Simulation summary

- HfZr$_{2}$O$_{6}$ (I4/mmm, no. 139): SevenNet-0 (machine-learned potential) atomic volume 11.2 Å³/atom
- ordered RuGe$_{0.5}$Si$_{0.5}$ (P2$_{1}$, no. 4): HSE06@PBE (remark: doubtful: the step to a band edge, which was taken from another method's bands, may not hold here) calculated VBM–CBM gap 0.23 eV; vs expt.: RuGe0.5Si0.5 (alloy, P213): band gap = 0.2 eV (electrical transport)
- SnF$_{2}$ (P4$_{1}$2$_{1}$2, no. 92), initial structure: P212121: HSE06@PBE calculated VBM–CBM gap 4.15 eV
- Cd$_{2}$Sn$_{4}$S$_{3}$Se$_{3}$ (P2/m, no. 10): MACE-MPA-0 (machine-learned potential) lowest zone-center optical phonon frequency (negative if imaginary) -47.47 cm^-1
- ZrTeSe (P3m1, no. 156): optB88-vdW E$_{form}$ -1.20 eV/atom
- Ga2NP (P3m1), on the lattice of Al2NP: PBE mean distance to the closest neighbouring atom 2.057 Å, average first-shell bond length around the Ga site 2.049 Å
- K$_{2}$SrV$_{2}$O$_{7}$ (I4/mmm, no. 139): PBE+U E$_{form}$ -2.50 eV/atom
- trigonal Te (P3221), +3.6% uniaxial strain along [0001]: PBE atomic volume 35.1 Å³/atom; vs expt.: unstrained Te (P3221): volume = 33.77 Å³/atom (diffraction)
- Ir5Co3Al8 (Pmmm): PBE (remark: doubtful: it includes the strain energy of another functional's geometry) E$_{form}$ -0.77 eV/atom
- LiF (F-43m), at 6 GPa: LDA calculated E$_{g}$ (direct) 8.071 eV; vs expt.: LiF (Fm-3m) at ambient pressure: band gap = 14.2 eV
- Zr$_{3}$O (R32, no. 155): SevenNet-0 (machine-learned potential) atomic volume 18.3 Å³/atom; vs expt.: Zr3O (R-3c): volume = 17.83 Å³/atom (diffraction)
- 33R-SiC (R3m, no. 160): PET-MAD-S 1.6 (machine-learned potential) E$_{form}$ -0.34 eV/atom; vs expt.: SiC (phase not stated): formation enthalpy = -0.338 eV/atom (298 K, marked uncertain)
- ScSbS$_{3}$, 2D form: HSE06 calculated VBM–CBM gap 1.89 eV
- HfZrNb$_{2}$O$_{8}$ (C222, no. 21): PBE (remark: doubtful: it includes the strain energy of another functional's geometry) E$_{form}$ -2.95 eV/atom
- CoAuCu$_{2}$Sn$_{4}$ (P3m1, no. 156), -3% [11-20] uniaxial strain, lateral dimensions fixed: PET-OMat-S (machine-learned potential) strain energy E$_{s}$ 6.242 meV atom⁻¹, uniaxial normal stress (compression negative) -3.458 GPa
- InGaPAs (R3m, no. 160), +1.5% biaxial (0001) strain at constant perpendicular cell length: LDA strain energy E$_{s}$ 5.041 meV atom⁻¹, average in-plane stress (tensile positive) 2.307 GPa
- CaZnO2 (I41/amd): MACE-MPA-0 (machine-learned potential) (remark: without LO-TO splitting) highest phonon wavenumber at q = 0 (without LO–TO splitting) 470 cm^-1
- Li$_{3}$La (Fm-3m, no. 225): PBE crystal density 2.546 g/cc, mean distance to the closest neighbouring atom 3.234 Å, unit-cell parameter a 7.469 Å, mean bond length between the Li site and its 8 nearest neighbours 3.234 Å
- hexagonal InGaO3 (P63/mmc), +1% uniaxial strain along [0001]: PBE strain energy E$_{s}$ 0.716 meV atom⁻¹, uniaxial normal stress (compression negative) 2.013 GPa
- γ-TiAl: PBE E$_{form}$ -0.41 eV/atom; vs expt.: formation enthalpy = -72.7 kJ/mol, or -0.377 eV per atom
- Si$_{4}$C$_{3}$ (R-3m, no. 166): SevenNet-0 (machine-learned potential) E$_{form}$ 0.30 eV/atom
- rock-salt AlP: PBEsol+D3 calculated VBM–CBM gap 0.00 eV; vs expt.: AlP (F-43m): band gap = 2.45 eV (300 K, indirect)
- Ge$_{4}$SSe$_{2}$Te (Pm, no. 6), (001)-plane biaxial strain: -1%: rev-vdW-DF2 m$_{e}$* 0.27 mₑ
- m-ZrO$_{2}$, +1% [001] uniaxial strain: LDA atomic volume 11.5 Å³/atom; vs expt.: unstrained ZrO2 (P21/c): volume = 11.72 Å³/atom (diffraction)
- HfCoNiSi2 (I-4m2): r2SCAN+rVV10 (remark: doubtful) atomic volume 13.2 Å³/atom
- Sr2HfPbO6 (P4/mmm): PBE atomic volume 14.9 Å³/atom
- GaAl$_{2}$PAs$_{2}$ (P3m1, no. 156): PBEsol+D3 orientationally averaged effective hole mass (harmonic average) 0.197 mₑ
- HfZrW$_{2}$N$_{4}$O$_{4}$ (Cm, no. 8): PBE E$_{form}$ -1.77 eV/atom
- ordered Hf$_{0.25}$Ti$_{0.75}$N (C2/m, no. 12), (100)-plane biaxial strain: +1.2%: PBEsol atomic volume 10.0 Å³/atom
- Zr2SSe2Te (P3m1), -2% uniaxial strain along [1-100]: PBEsol density of states within about 0.4 eV of the Fermi energy 0.481 states/eV per atom
- InS (P-6m2, no. 187), (0001)-plane biaxial strain: -1.5%: PBE+D3(BJ) (0001) out-of-plane strain 1.115 %
- LiPb$_{2}$O$_{6}$I (Fm-3m, no. 225), (111)-plane biaxial strain: +1.5%: PBE atomic volume 13.4 Å³/atom